Within DFT-LDA, YZn [#221] (in the LaZn lattice) (remark: doubtful) is found to have an average Fermi velocity of 2.995 10⁵ m/s. Within AM05, MoPt5 [#8] ((001) in-plane biaxial strain of +3%, no out-of-plane cell relaxation) is found to have a N(E) within ~0.2 eV of EF of 1.015 states/eV per atom. Within DFT-LDA, ordered Ge0.5Si0.5SSe [#5] (ordered C2 structure with 67% unlike-atom pairs) is found to have a volume of 23.1 Å^3/atom. Within GGA-PBE, ordered AlP0.75As0.25 [#38] (remark: without LO-TO splitting) is found to have an ω_max(Γ) of 417 1/cm. Within PET-MAD-S 1.6 (machine-learned potential), ordered Hf0.5Ti0.5N [#187] is found to have a C44 of 154.8 GPa, a polycrystalline Poisson's ratio ν (Hill average) of 0.182, a longitudinal wave speed cL in a polycrystal of 6.960 km s⁻¹, a transverse wave speed cT in a polycrystalline solid of 4.340 km s⁻¹ and a θD from the mean sound velocity of 649.9 K. Within GGA-PBE, YScN2 [#123] is found to have a ΔEf of -1.75 eV per atom. CdS [#186] (in the CdSe lattice) was studied in DFT-LDA, where its C33 equals 72.07 GPa, its C44 equals 18.07 GPa, its polycrystalline Poisson's ratio ν (Hill average) equals 0.260, its longitudinal wave speed cL in a polycrystal equals 3.816 km s⁻¹, its transverse wave speed cT in a polycrystalline solid equals 2.173 km s⁻¹ and its θD from the mean sound velocity equals 238.1 K. When unstrained CdS (P63mc) is measured, the Poisson's ratio is 0.38. When unstrained CdS (greenockite, P63mc) is measured, the C33 is 95.2 GPa (single crystal). When unstrained CdS (hexagonal, point group 6mm, P63mc) is measured, the transverse speed of sound is 1800 m/s, or 1.8 km/s (single crystal, shear mode). When unstrained CdS (wurtzite, P63mc) is measured, the C44 is 15.04 GPa, the longitudinal speed of sound is 4.24 km/s and the Debye temperature is 219 K (0 K). SiGe5N8 [Pm] was studied in SCAN, where its computed electronic band gap equals 3.01 eV. Within GGA-PBE, GaAlNAs [#156] is found to have a volume of 17.1 Å^3/atom. Within optB88-vdW, Li2ZnSnSe4 [I-4] (+2% biaxial strain in the (001) plane) is found to have a hole effective mass mh* harmonically averaged over directions of 0.418 m_0, an elastic strain energy of 2.017 meV atom⁻¹ and an avg. in-plane stress (+ = tension) of 0.633 GPa. Tl6VNbO8 [#38] (+0.8% biaxial strain parallel to (001)) was studied in PET-OMAD-S (machine-learned potential), where its volume equals 19.5 Å^3/atom. CrI2 [#4] (uniaxial ε_[100] = -3%, ε⊥ = 0) was studied in SevenNet-l3i5+D3(BJ) (machine-learned potential), where its elastic strain energy equals 5.632 meV atom⁻¹ and its uniaxial stress (tension positive) equals -2.034 GPa. PbGeBr6 [#149] was studied in HSE, where its computed electronic band gap equals 1.94 eV. Within GGA-PBEsol, NiCu2 [Fm-3m] is found to have a ΔEf of 0.50 eV per atom. TlSbSTe [#25] was studied in rVV10, where its mass density equals 6.800 g/cm^3, its nearest-neighbor distance averaged over all atoms equals 2.996 Å, its a equals 4.338 Å, its unit-cell edge length b equals 6.158 Å, its c-axis length equals 13.32 Å and its mean distance between the Tl site and its first-shell neighbors equals 3.043 Å. Within r²SCAN, NiFe [#221] (remark: doubtful: it includes the strain energy of another functional's geometry) is found to have a total energy with respect to the C2/m structure of 57.13 meV atom⁻¹. Within GGA-PBEsol, a sheet of Pt3TeSSe4 (+1.6% uniaxial strain along a shortest lattice vector, other dimensions held) is found to have an elastic strain energy of 2.254 meV atom⁻¹ and a 2D uniaxial stress σ (positive in tension) of 1.165 N/m. Within DFT-LDA, TaVB2 [#166] (remark: doubtful: it includes the strain energy of another functional's geometry) is found to have a ΔEf of -0.49 eV per atom. InPO4 [#152] (shear strain of +3% between the [1-100] and [11-20] directions) was studied in r²SCAN, where its elastic strain energy equals 0.304 meV atom⁻¹ and its shear stress σs equals 0.200 GPa. LiZn [R-3m] was studied in PET-OMat-S (machine-learned potential), where its ΔEf equals -0.12 eV per atom. Within PET-OMat-S+D3(BJ) (machine-learned potential), AgCu5Cl6 [#156] is found to have a volume of 19.7 Å^3/atom. Within PET-OMAD-S+D3(BJ) (machine-learned potential), In3Al4P3As4 [R3m] (at 4.5 GPa) is found to have a volume of 22.0 Å^3/atom. Ba [#139] was studied in GGA-PBEsol, where its volume equals 58.4 Å^3/atom. Experiment gives Ba (Im-3m) a volume of 62.50 Å³/atom (5 K, diffraction). Sb2STe2 [#8] was studied in revTPSS (remark: doubtful: the gap is so narrow that the bands may be inverted), where its hole effective mass mh* harmonically averaged over directions equals 0.255 m_0. Hf3TiNb2N6 [C2/m] (+1.5% uniaxial strain along [001]) was studied in TPSS, where its N(E) within ~0.4 eV of EF equals 0.358 states/eV per atom. Within GGA-PBE, ordered GaAs0.75P0.25 [#215] (in the Al4As3P lattice) is found to have a nearest-neighbor distance averaged over all atoms of 2.434 Å and a mean bond length between the Ga site and its 4 nearest neighbours of 2.457 Å. Within GGA-PBE, GaB2N2As [#156] (in the GaB2N2P lattice) is found to have a N(E) within ~0.2 eV of EF of 0.046 states/eV per atom. HfTiNbRuN4 [#10] was studied in GGA-PBEsol, where its volume equals 10.3 Å^3/atom. TaZrS4 [#10] was studied in PBE+D3(BJ), where its N(E) within ~0.2 eV of EF equals 0.341 states/eV per atom. Within MACE-MPA-0 (machine-learned potential), ordered NbAs0.5P0.5 [#9] (-1.6% biaxial strain parallel to (001)) is found to have a volume of 16.2 Å^3/atom. Na4TeO5 [#2] was studied in PBE+D3, where its computed electronic band gap equals 2.00 eV. Within GGA-PBEsol, ordered Mg0.5Hg0.5S [#115] (in the CdHgS2 lattice) is found to have a hole effective mass mh* harmonically averaged over directions of 0.327 m_0, a shear modulus (VRH average) of 18.30 GPa, a Young's modulus E in the Hill approximation of 48.58 GPa, a C11 of 78.73 GPa and a C12 of 24.30 GPa.